## β-GaTe, Si_Te, 25% Si-doped
DSH results
computed widest band gap in the vicinity of the Fermi level: 0.516 eV
computed HOMO-LUMO gap: 0.516 eV
observed: GaTe (P63/mmc): smallest direct gap 1.45 eV (film, optical transmission)

## EuH₂ (Pnma, No. 62), (001) facet, film 10.4 angstroms in thickness
BEEF-vdW results
remark: doubtful: it includes the strain energy of another functional's geometry
surface energy: 0.75 J/m2

## NbCo₂Ga (Fm3̄m, No. 225)
PBEsol results
net magnetic moment μ: 0.50 μ_B/atom
observed: saturation moment per atom 0.4525 μB (5 K, SQUID magnetometry)

## IrRh₃ (Pmmm, No. 47), (110) facet, film 6.6 angstroms in thickness
PBEsol results
computed energy band gap: 0.00 eV